Calculated properties

According to a model fitted to full electron-phonon transport (PBEsol, on bands fitted to HSE06's, with spin-orbit coupling), Cu₂InAlS₄ (#82) has a best power factor with holes, as a mean over directions, by a model fitted to full matrix elements of 21 μW/(cm K²). At the r2SCAN meta-GGA level, BiPdSe (#198) shows a magnetic moment of 0.0 μB per atom. At the r2SCAN meta-GGA level, wurtzite InP shows a calculated least direct gap of 1.10 eV. When InP (P63mc) is measured, the band gap is 1.42 eV (nanostructure, 300 K, photoluminescence). At the r2SCAN+rVV10 level, GeSi₂Se₆ (#15) shows a bulk modulus of 27 GPa. At the r2SCAN meta-GGA level, sillenite-type Bi₁₂GeO₂₀ shows a formation energy of -1.4 eV per atom. At the r2SCAN meta-GGA level, Ti₂Ge₃Si (#38) shows a magnetic moment of 0.0 μB per atom. According to r2SCAN meta-GGA, CsAlF4 (P-62m) has a density of 4.07 g/cm³, an energy above competing phases of -15 meV/atom and a cohesive energy of 4.95 eV/atom. At the r2SCAN+rVV10 level, gamma-MoC shows a ratio of the second-greatest to the greatest of the three principal plasma energies of 1, a share of sunlight that a flat surface absorbs of 52 %, a transmittance of daylight through a film 10 nm thick of 20 %, a plasmonic quality −ε1/ε2 at 633 nm of 0.00, a reflectance at 633 nm of 47 % and a contrast of the reflectance between polarisations at 633 nm of 7 points. At the DFT (PBEsol) level, the (101̄2) facet of NaZn₄Sb₃ (#194) shows a surface energy of 0.4 J/m². According to HSE06 hybrid DFT, RuAsTe (#14) has a formation energy of -0.6 eV per atom. According to Boltzmann equation in r2SCAN, HfAsSe (#71) (remark: without scattering by electrons; metallic, and in good metals electrons carry most of the heat; the lattice part leaves out scattering by electrons, so may be too high) has a ratio of the best direction's lattice thermal conductivity to the worst's at 300 K by the Boltzmann equation in r2SCAN of 1.77, a lattice thermal conductivity in its worst direction at 300 K by the Boltzmann equation in r2SCAN of 8.68 W/(m K) and a mean lattice thermal conductivity in r2SCAN at 300 K of 11.83 W/(m K). According to r2SCAN meta-GGA, Sr₂RhO₄ (#139) has a volume of 14 Å³ per atom.